First-principles data

Heusler Ni$_{2}$MnIn (110), 4.3 Å slab by PW91 → computed energy band gap 0.00 eV
B1 ZnO by GGA-PBEsol → computed energy band gap 0.87 eV; vs measured: ZnO (adamantine, P63mc): band gap = 3.3 eV (300 K)
Ge$_{8}$S$_{4}$TeSe$_{3}$ (#8) by PBE0@PBE → computed energy band gap 1.83 eV
RbYCdN$_{2}$ (#16) by r²SCANh → computed energy band gap 1.13 eV
Ge$_{4}$SSe$_{3}$ (#26) by HSE06@PBE → computed energy band gap 1.24 eV; vs measured: GeS0.25Se0.75 (alloy, Pnma): band gap = 1.27 eV (nanostructure, diffuse reflectance)
Ba$_{2}$AlSb, (010)-oriented film, roughly 10 angstroms thick, using the ordered phase's crystallographic axes, outermost antimony atoms replaced by bismuth by GGA-PBEsol → computed energy band gap 0.00 eV
Al$_{3}$GaP$_{4}$ (#186) by r²SCAN → computed energy band gap 1.79 eV
ZnCd$_{2}$Se$_{2}$Te (11-20) (#156), 4.4 Å slab by HSE06@PBE → computed energy band gap 2.78 eV
In$_{3}$Ga$_{3}$Al$_{2}$N$_{8}$ (#8) by PBE+rVV10L → computed energy band gap 0.71 eV
HgSO$_{4}$ (#31) by HSEsol → computed energy band gap 3.14 eV; vs measured: band gap = 4.13 eV (298 K, UV-Vis-NIR transmittance)
Ti$_{2}$Pt$_{2}$GeSi (11-20) (#160), 4.2 Å slab by r²SCANh (remark: doubtful: the step to a band edge, which was taken from another method's bands, may not hold here) → computed energy band gap 0.54 eV
InGaS$_{2}$ (#160), nanosheet, 2 layers thick by PBE+D3(BJ) → computed energy band gap 1.44 eV
SrTe, (001)-oriented film, approx. thickness 13 Å, Ba instead of the outermost Sr by PW91 → computed energy band gap 1.54 eV
Na$_{4}$PdPtAs$_{4}$ (100) (#12), 6.8 Å slab by PW91 → computed energy band gap 0.00 eV
In$_{3}$GaSe$_{4}$ (#1) by GW (G0W0 from PBE) → computed energy band gap 1.33 eV
rutile VO$_{2}$ (100) (#136), 9.2 Å slab by GGA-PBE → computed energy band gap 0.00 eV; vs measured: bulk VO2 (monoclinic M1, P21/c): optical gap = 0.6 eV (insulating phase)
In$_{4}$O$_{3}$Te$_{3}$ (010) (#8), 4.2 Å slab by r²SCAN → computed energy band gap 1.84 eV
alpha-Ga2O3 (R-3c) by LDA → computed energy band gap 2.72 eV; vs measured: band gap = 5.1 eV (α, corundum)
HfSnO$_{4}$ (#141) by HSE03 → computed energy band gap 3.76 eV
GaN, (110)-oriented film, approx. thickness 11 Å, Al instead of the outermost Ga by PBE0@PBE → computed energy band gap 3.65 eV
Co$_{3}$Si$_{2}$ (#187) by LDA → computed energy band gap 0.00 eV
ZrSi$_{3}$O$_{8}$ (010) (#65), 9.5 Å slab by GGA-PBE → computed energy band gap 2.31 eV
chalcopyrite AgInS$_{2}$ (110) (#122), 6.3 Å slab by GGA-PBE → computed energy band gap 1.49 eV; vs measured: bulk AgInS2 (chalcopyrite, I-42d): band gap = 1.9 eV
BaSrTiO$_{4}$ (100) (#107), 7.9 Å slab by GGA-PBEsol → computed energy band gap 2.38 eV